First-principles data

Task: estimate the SevenNet-l3i5 (machine-learned potential) result for Ru2NiAl (space group Fm-3m) (at 2 GPa).
Answer: volume 12.9 Å^3/atom

Task: estimate the DFT-r2SCAN result for fluorite CeO2 (+3% [111] uniaxial strain).
Answer: volume 13.5 Å^3/atom
In the lab, unstrained CeO2 (Fm-3m) shows a volume of 13.19 Å³/atom (295 K, diffraction).

Q: What does DFT-PBEsol give for IrSi (space group Pm-3m) (at 1.5 GPa)?
A: The volume is 13.2 Å^3/atom.
In the lab, IrSi (Pnma) at ambient pressure shows a volume of 13.99 Å³/atom (diffraction).

Task: estimate the MEAM (force field) result for CoFe (space group Cm) (+0.8% [100] uniaxial strain).
Answer: volume 11.5 Å^3/atom
In experiments on unstrained CoFe (Pm-3m), the volume is 11.66 Å³/atom (diffraction).

Task: estimate the PBE+rVV10L result for ReSSe (space group P-3m1).
Answer: volume 18.8 Å^3/atom

Q: What does MACE-MPA-0 (machine-learned potential) give for ordered SrHf0.5Zr0.5O3 (space group C2/m)?
A: The volume is 14.2 Å^3/atom.

Task: estimate the RPBE result for Li3LaBi2 (space group P-3m1) (ε_biax = +2% in the (0001) plane).
Answer: volume 26.3 Å^3/atom
In the lab, unstrained Li3LaBi2 (P-3m1) shows a volume of 24.06 Å³/atom (200 K, diffraction).

Q: What does SevenNet-0 (machine-learned potential) give for Sc2GaAl2Sb5 (space group Imm2)?
A: The volume is 32.2 Å^3/atom.